| Formula | Symmetry | System | Functional | Result | measured |
|---|---|---|---|---|---|
| hafnium tritelluride | P2₁/m, #11 | - | rev-vdW-DF2 | mass density 8.10 g/cm³; formation energy with respect to competing phases -6 meV atom⁻¹; N(EF) 0.33 per eV per atom | - |
| half-Heusler ZrIrAs | - | - | a learned potential, at 300 K with vibrations, on a structure that the potential relaxed and DFT didn't | mean atomic volume at T = 300 K from a machine-learned force field with lattice vibrations 18.92 Å^3/atom | - |
| ZnIn₂SnP₄ | I4̄, #82 | - | r²SCAN | enthalpy of formation -0.32 eV/atom | - |
| τ-boride Zr₂Co₂₁B₆ | - | double counting: fixed, kelvin: 600 | r2SCAN+DMFT at 600 K with a fixed double counting, paramagnetic | calculated paramagnetic-phase band gap from dynamical mean-field theory 0.0 eV; largest dynamically screened local magnetic moment along a single axis in the paramagnetic phase (DMFT) 0.60 Bohr magnetons; maximum root-mean-square z component of the instantaneous local moment in DMFT 1.58 Bohr magnetons | - |
| Zr₂Co₂Zn | P4/mbm, #127 | - | r²SCAN | mass density 7.50 g/cm³; formation energy with respect to competing phases 86 meV atom⁻¹; cohesive energy 4.67 eV/atom; N(EF) 0.59 per eV per atom | - |
| K5AgI4 | I4/m | - | r²SCAN | mean atomic volume 44.2 Å^3/atom | - |
| Ca₃Ga₃N₅ | P1̄, #2 | - | r²SCAN | mass density 4.37 g/cm³; formation energy with respect to competing phases 37 meV atom⁻¹; cohesive energy 4.35 eV/atom | - |
| Gd₃CuO₆ | P1̄, #2 | - | r2SCAN+U+rVV10 | mass density 7.94 g/cm³; formation energy with respect to competing phases 23 meV atom⁻¹ | - |
| yttrium thiophosphate | P1̄, #2 | - | r2SCAN+rVV10 | mean atomic volume 23.6 Å^3/atom | YPS4 (I41/acd): volume 22.47 Å³/atom (diffraction) |
| BaIn₂P₂ | P6₃/mmc, #194 | - | DD-RSH-CAM with spin-orbit coupling | calculated DD-RSH-CAM direct–fundamental gap difference Eg,dir − Eg 0.00 eV | - |
| Rb₂Sn₂O₃ | R3̄m, #166 | - | r2SCAN+rVV10 | mean atomic volume 22.7 Å^3/atom | volume 23.07 Å³/atom (diffraction) |
| Li₃Sc(BO₃)₂ | P2₁/c, #14 | - | HSE | calculated Eg 6.70 eV | - |
| ScSbTe₃ | R3m, #160 | (112̄0) slab | r²SCAN | E_surf 0.48 J/m² | - |
| Bi₂CuFeO₆ | R3, #146 | - | spin-polarised G0W0@HSE06 | energy of the lowest unoccupied d state relative to the CBM (G0W0 on HSE06) 0.00 eV | - |
| zircon lutetium orthovanadate | - | - | HSE | calculated Eg^dir 4.48 eV | band gap 3.8 eV (single crystal) |
| Pd2B | Pnnm | - | r²SCAN | mass density 9.76 g/cm³; formation energy with respect to competing phases -32 meV atom⁻¹; cohesive energy 5.07 eV/atom; N(EF) 0.26 per eV per atom | density 9.93 g/cm³ (orthorhombic, theoretical density) |